{"compound": "rhombohedral Sr2Ir5Ga2", "space_group": "R-3m", "method": "DFT (r2SCAN)", "V/N [Å^3/atom]": 18.1}
{"compound": "YBiO2Cl2", "space_group": "Pmm2", "method": "PBE0", "V/N [Å^3/atom]": 19.5}
{"compound": "orthorhombic BeThN2", "space_group": "Pnma", "method": "DFT (r2SCAN)", "V/N [Å^3/atom]": 12.1}
{"compound": "hexagonal ZnTa4S8", "space_group": "P6_3/mmc", "method": "DFT (r2SCAN)", "V/N [Å^3/atom]": 18.5}
{"compound": "orthorhombic HfZr2C3", "space_group": "Immm", "method": "DFT (r2SCAN)", "V/N [Å^3/atom]": 12.9}
{"compound": "Sr3Sc4Zn10", "space_group": "P-6m2", "method": "DFT (PBEsol)", "V/N [Å^3/atom]": 22.6}
{"compound": "SrMn3InAl7Te16", "space_group": "P1", "method": "DFT (r2SCAN)", "V/N [Å^3/atom]": 33.6}
{"compound": "KBa3Cu3P3", "space_group": "R3m", "method": "r2SCAN+rVV10", "V/N [Å^3/atom]": 27.0}
{"compound": "tetragonal Lu2FeIr5B2", "space_group": "P4/mbm", "method": "DFT (r2SCAN)", "V/N [Å^3/atom]": 13.9}
{"compound": "tetragonal thallium gallium selenide", "space_group": "P-4m2", "method": "r2SCAN+rVV10", "V/N [Å^3/atom]": 29.6, "expt.": "TlGaSe2 (I4/mcm): volume 26.01 Å³/atom (diffraction)"}
{"compound": "monoclinic Fe2NiPt2Al", "space_group": "P2/m", "method": "DFT (r2SCAN)", "V/N [Å^3/atom]": 13.3}
{"compound": "monoclinic RbKPdTeO5", "space_group": "P2_1/m", "method": "DFT (r2SCAN)", "V/N [Å^3/atom]": 15.0}
{"compound": "TiSiO4", "space_group": "Cmmm", "method": "r2SCAN+rVV10", "V/N [Å^3/atom]": 9.0}
{"compound": "CsErS2", "space_group": "R-3m", "method": "DFT (r2SCAN)", "V/N [Å^3/atom]": 28.4}
{"compound": "tetragonal Hf4Ta4GeSi8As3SeS3", "space_group": "P4mm", "method": "DFT (r2SCAN)", "V/N [Å^3/atom]": 16.6}
{"compound": "tetragonal YZn12", "space_group": "I4/mmm", "method": "DFT (r2SCAN)", "V/N [Å^3/atom]": 15.1, "expt.": "volume 15.73 Å³/atom (diffraction)"}
{"compound": "monoclinic CsLa4Ni9ZnGe10", "space_group": "Cc", "method": "DFT (r2SCAN)", "V/N [Å^3/atom]": 18.9}
{"compound": "tetragonal VO(HCO2)2", "space_group": "P42_12", "method": "r2SCAN+U+rVV10", "V/N [Å^3/atom]": 12.5}
{"compound": "cubic ordered Zr0.125Ti0.875N", "space_group": "Fm-3m", "method": "DFT (r2SCAN)", "V/N [Å^3/atom]": 9.8}
{"compound": "Cs10AgCu4Nb4SbTe20", "space_group": "C2", "method": "DFT (r2SCAN)", "V/N [Å^3/atom]": 41.1}
{"compound": "orthorhombic TlLuCoTeO7", "space_group": "Imma", "method": "r2SCAN+U", "V/N [Å^3/atom]": 12.3}
{"compound": "trigonal Sc3Zr6Hg4B16", "space_group": "P3m1", "method": "DFT (r2SCAN)", "V/N [Å^3/atom]": 12.5}
{"compound": "triclinic Ca7Y5Os4O24", "space_group": "P1", "method": "r2SCANh", "V/N [Å^3/atom]": 12.7}
{"compound": "rhombohedral TiNbMoN3", "space_group": "R3c", "method": "DFT (r2SCAN)", "V/N [Å^3/atom]": 10.2}